Computed values

r2SCAN predicts that monoclinic Tl5CeS4 (C2/m) has a bulk modulus B_0 of 19 GPa.

r2SCAN predicts that tetragonal Tc5Si3 (I4/mcm) has an average volume per atom of 13 Å³ per atom.

r²SCAN+rVV10 predicts that RuGa2 (Fddd) has a heat of formation of -0.5 eV per atom. Measurements on it find a formation enthalpy of -123 kJ/mol (powder, high-temperature direct synthesis calorimetry).

r2SCAN predicts that a monoclinic ordered NiSn0.75Si0.25(001) slab (P2_1/m) has an adsorption energy of intact H2O (r²SCAN) of -0.45 eV.

r2SCAN predicts that an orthorhombic LaY2Ga4(112) slab (Immm) has an electron work function of 3.7 eV.

r2SCAN gives orthorhombic potassium strontium vanadate (P2_12_12_1) (NSP calculation) a heat of formation of -2.9 eV per atom.

r²SCAN+rVV10 predicts that the (001) surface of Bi23AuTe24Se24 (Cm) has a surface energy of 0.4 J/m^2.

r²SCAN+rVV10 gives monoclinic Ag3BiTe4 (P2/m) an average volume per atom of 29 Å³ per atom.

the study of a defect (r²SCAN, against HSE06's band edges) gives Si-site Ni in monoclinic Ag2CdSiTeS3 (Cm) an E_form (mid-gap Fermi level, growth conditions favoring the defect) of 0.89 eV.

r²SCAN+rVV10 gives monoclinic Ga4Sb2S9 (P2_1/m) a rigidity modulus of 17 GPa and a Young's modulus E of 43 GPa.

r²SCAN+U gives monoclinic Ba2Sn3O8 (C2/m) a bulk modulus B_0 of 106 GPa.

r2SCAN predicts that the (100) surface of Ni2Ge (Pnma) (no spin) has a surface energy of 1.4 J/m^2.

HSE06 gives cubic Ni16Ti7SiO32 (P-43m) (window: 810 1100) a HSE06-calculated position of the strongest infrared absorption line in the range 810 to 1100 cm⁻¹ of 826 cm-1, an integrated intensity of the most intense IR peak in the 810–1100 cm⁻¹ region calculated with HSE06 of 1476 km/mol per formula unit, a HSE06 summed intensity of all IR-active modes within 810–1100 cm⁻¹ per unit volume of 2.58 km/mol per Å³, a HSE06 intensity of the strongest IR-active mode in the 810–1100 cm⁻¹ region, normalized to the summed IR intensity of the entire spectrum of 3 % and an ω_max(Γ) in HSE06 without LO-TO splitting of 826 cm-1.

r2SCAN predicts that TaZn2 (P63/mmc) has a volumetric mass density of 11.86 g/cc, a decomposition energy (negative if stable) of -32 meV per atom, a crystal binding energy relative to isolated atoms of 3.76 eV per atom and a total DOS at the Fermi energy of 0.32 per eV per atom.

r2SCAN predicts that a cubic NiGaSi(331) slab (F-43m) (NSP calculation) has a surface energy of 1.5 J/m^2.

r²SCAN+rVV10 gives orthorhombic HfZr2Rh3 (Immm) a volumetric mass density of 10.47 g/cc, a decomposition energy (negative if stable) of -2 meV per atom, a crystal binding energy relative to isolated atoms of 6.92 eV per atom and a total DOS at the Fermi energy of 0.39 per eV per atom.

r²SCAN+rVV10 gives a trigonal TmAgTe2(10-11) slab (P-3m1) (remark: may be polar) a surface energy of 0.6 J/m^2.

r2SCAN predicts that Cu5Au7 (C2/m) has a heat of formation of 0.0 eV per atom.

r2SCAN predicts that Zr36F (P-6m2) (no spin) has an average volume per atom of 23 Å³ per atom.

r²SCAN+rVV10 gives orthorhombic BaLaCuSe3 (Pnma) a volumetric mass density of 6.08 g/cc, a decomposition energy (negative if stable) of -47 meV per atom and a crystal binding energy relative to isolated atoms of 5.00 eV per atom.

r2SCAN gives a tetragonal tantalum arsenide(110) slab (I4_1md) a surface energy of 2.0 J/m^2.

r²SCAN+rVV10 gives a neutral N vacancy in Pr2CoN3 (Immm) (remark: 4f moments left out) a vacancy-induced change in total magnetic moment of 0.10 Bohr magnetons.

r2SCAN gives rhombohedral Y7In8GeTe16 (R-3m) a bulk modulus B_0 of 33 GPa.

r²SCANh gives monoclinic Bi3GaTa12O36 (Cm) (NSP calculation) a heat of formation of -2.8 eV per atom.

r²SCAN+rVV10 predicts that orthorhombic La3Bi2Te (Immm) has a volumetric mass density of 7.49 g/cc, a decomposition energy (negative if stable) of -1 meV per atom, a crystal binding energy relative to isolated atoms of 4.87 eV per atom and a total DOS at the Fermi energy of 0.37 per eV per atom.

r²SCAN+rVV10, against HSE06's band edges gives interstitial Br in Si2Se (Cmcm) a depth of the donor charge transition level from the CBM of 0.12 eV, an acceptor charge transition level referenced to the VBM of 0.48 eV and a depth of the defect's deepest level from the nearer band edge of 0.12 eV.

r2SCAN predicts that the (001) surface of Th3RuTe2 (C2/m) has an electron work function of 4.4 eV.

r2SCAN predicts that a tetragonal Hf2NbGe2(211) slab (P4/mbm) has a r²SCAN adsorption energy of O of -3.30 eV.

HSE06+D3 gives monoclinic In3AsSe6 (Cm) a calculated bandgap energy of 0.8 eV.

r2SCAN gives the (121) surface of Li2MgSnS4 (I-4) a surface energy of 0.7 J/m^2.

r²SCAN+rVV10 gives an orthorhombic HfNbB2(111) slab (Amm2) a surface energy of 3.2 J/m^2.

r²SCAN+rVV10 predicts that tetragonal ZrAuGa2 (P4/mmm) has a heat of formation of -0.6 eV per atom.